{"compound": "tetragonal F2Mg", "observed": "band gap = 12.0 eV", "method": "DFT-LDA", "theoretical band gap [eV]": 6.8}
{"compound": "Ba2O9Sn3Sr", "space_group": "P4/mmm, #123", "method": "hybrid DFT (HSE06)", "theoretical band gap [eV]": 2.3}
{"compound": "Al6CoPt3", "space_group": "P3m1, #156", "method": "LAK", "theoretical band gap [eV]": 0.0}
{"compound": "zinc-blende SZn", "system": "at 2 gigapascals", "observed": "SZn (F-43m) at ambient pressure: band gap = 3.7 eV (295 K, optical transmission)", "method": "GW (G0W0@PBE)", "theoretical band gap [eV]": 3.2}
{"compound": "ordered Si0.5Sn0.5", "space_group": "R-3m, #166", "system": "biaxially strained by +1% in the (11-20) plane", "method": "DFT (PBEsol)", "remark": "doubtful: the gap is so narrow that the bands may be crossed or inverted", "theoretical band gap [eV]": 0.1}
{"compound": "Na2TaNbO6", "space_group": "R3", "method": "DFT-LDA", "theoretical band gap [eV]": 2.6}
{"compound": "wurtzite AlN", "space_group": "P63mc", "system": "-0.5% biaxial strain in the (10-10) plane", "observed": "unstrained AlN (adamantine, P63mc): band gap = 6.2 eV (300 K)", "method": "PW91", "theoretical band gap [eV]": 4.1}
{"compound": "ordered W0.5Mo0.5N", "space_group": "P-3m1, #164", "system": "uniaxial [1-100] strain of -1.5%", "method": "DFT (PBE)", "theoretical band gap [eV]": 0.0}
{"compound": "AsGa4PSb2", "space_group": "P-4m2, #115", "system": "under +2.25% shear between [110] and [001]", "method": "vdW-DF2", "theoretical band gap [eV]": 0.0}
{"compound": "h-BN", "space_group": "P6_3/mmc, #194", "system": "biaxially strained by +3% in the (0001) plane", "observed": "unstrained BN (hexagonal, P63/mmc): band gap = 6.4 eV (approximate)", "method": "rev-vdW-DF2", "theoretical band gap [eV]": 3.3}
{"compound": "HfNbSe4", "system": "free-standing 2D crystal, uniaxially strained in-plane by +1%, normal to a shortest lattice vector", "method": "DFT (PBEsol)", "theoretical band gap [eV]": 0.0}
{"compound": "Li2NbO6Ta", "space_group": "R-3, #148", "system": "biaxially strained by -1.2% in the (0001) plane", "method": "PBEsol0", "theoretical band gap [eV]": 5.0}
{"compound": "cubic HfO2", "space_group": "Fm-3m, #225", "observed": "HfO2 (monoclinic, P21/c): band gap = 5.7 eV", "method": "HSEsol", "theoretical band gap [eV]": 5.4}
{"compound": "HfO6Pb2Sn", "space_group": "P4/mmm, #123", "system": "at 2.5 gigapascals", "method": "DFT (PBE)", "theoretical band gap [eV]": 2.4}
{"compound": "Al3N4Y", "space_group": "C2/m, #12", "method": "DFT (PBE)", "theoretical band gap [eV]": 1.4}
{"compound": "Mg2PbP2", "space_group": "P-4m2", "method": "RPBE", "theoretical band gap [eV]": 0.0}